[r2SCAN+rVV10] tetragonal Al8CuCoRu2 (No. 123), palladium-on-ruthenium substitution (next to 8 Al and 2 Co), 1 in 8: substitutional energy = 0.51 eV
[rVV10] orthorhombic ordered Sn0.5Ge0.5Se (No. 26), neutral selenium-site vacancy (next to 1 Ge and 2 Sn), 32-atom cell, from the pure elements: E_f = 1.97 eV
[PET-OMAD-S (machine-learned potential)] In3Al2NAs4 (R3m): formation energy per atom = -0.13 eV/atom
[DFT (PBEsol)] hexagonal Zn2MgO3 (No. 186), neutral zinc-site vacancy (site 1 of 2), 48-atom cell (remark: doubtful: the moment doesn't fit the electron count, so bands are partly filled on this k-mesh): calculated widest band gap in the vicinity of the Fermi level = 1.287 eV, calculated energy gap between occupied and unoccupied states = 0.000 eV [measured: Zn2MgO3 (alloy, P63mc): band gap 3.99 eV (film, optical transmission)]
[MACE-MPA-0 (machine-learned potential)] Ni3In2S2 (R-3m), Al substituting for In (6-fold site), 1 in 8: substitutional energy = -0.07 eV
[hybrid DFT (HSE06)] monoclinic GaIn3Te2Se2 (No. 5): calculated electronic band gap = 0.69 eV
[DFT (r2SCAN)] orthorhombic ordered Zr0.5Ti0.5Si (No. 31), tantalum-on-titanium substitution, 25% Ta: density of states within about 0.4 eV of the Fermi energy = 0.362 states/eV per atom
[BLYP] CrB-type NiB(100), 8.7 Å film: work function Φ = 4.47 eV
[DFT (PBEsol)] monoclinic ordered W0.75Mo0.25 (No. 11): calculated electronic band gap = 0.00 eV
[DFT (PBEsol)] monoclinic Hf3SnO8 (No. 12): mean atomic volume = 12.4 Å³ per atom
[DFT (PBE)] TiRuO4 (Cmmm): magnetic moment per atom = 0.23 μ_B/atom
[DFT (PBEsol)] tetragonal KRb3H2F2 (No. 139), neutral hydrogen-site vacancy, 32-atom cell: total spin magnetic moment of the cell = 1 μ_B, largest on-site spin moment = 0.018 μ_B
[MACE-MPA-0 (machine-learned potential)] gamma-brass Cd8Au5, neutral cadmium on the gold site (13-fold site), 26-atom cell, Au-rich: E_f = 0.50 eV
[PBE+D4] Hg3O2Cl2 (P21/c), (001) surface, 16.0 Å film (remark: doubtful: it includes the strain energy of another functional's geometry): surface formation energy = 0.64 J m⁻²
[PBE0@PBE] orthorhombic Zn3S2Se (No. 44): calculated smallest direct gap = 3.667 eV
[hybrid DFT (HSE06)] B20 RuGe(001), 9.7 Å film: work function Φ = 4.74 eV
[PBE+D3(BJ)] Bi2Te3-type In2Te3 (R-3m), sheet, 2 layers: ⟨dNN⟩ = 2.936 Å, thickness d from the bottommost to the topmost atom = 16.28 Å, average layer-to-layer distance = 9.372 Å
[PET-OMat-S (machine-learned potential)] rhombohedral HfTi3CN3 (No. 160): mean atomic volume = 10.3 Å³ per atom
[hybrid DFT (HSE06)] Nb2WMo3S6Se6 (P-62m): calculated electronic band gap = 0.00 eV
[DFT (r2SCAN)] tetragonal Ni2Fe3 (No. 123): density of states within about 0.4 eV of the Fermi energy = 0.629 states/eV per atom, DOS spin polarization near EF = -58.95 %, largest on-site spin moment = 2.911 μ_B [measured: Fe0.6Ni0.4 (alloy, Fm-3m): ordered moment 2.44 μB (polycrystal, for Fe, 298 K, disordered, neutron scattering)]
[DFT (PBEsol)] hexagonal Pd2Ge (P-62m), (10-10) surface, 11.6 Å film: surface formation energy = 1.54 J m⁻²
[DFT (PBEsol)] rhombohedral ordered Sc0.75In0.25N (No. 166), neutral scandium-site vacancy (site 2 of 2), 32-atom cell: average displacement of first-nearest-neighbor atoms away from the defect site = 0.135 Å, maximum host-atom displacement Δr_max = 0.135 Å
[DFT-LDA] InAlP2 (R3m), (11-20) surface, 6.0 Å film: electron affinity (EA) = 5.12 eV
[DFT (PBEsol)] trigonal MoWC(11-20) (No. 156), 4.6 Å film: ⟨dNN⟩ = 2.049 Å, extent of the slab's atomic coordinates along the surface normal = 3.219 Å, shortest interatomic contact = 2.013 Å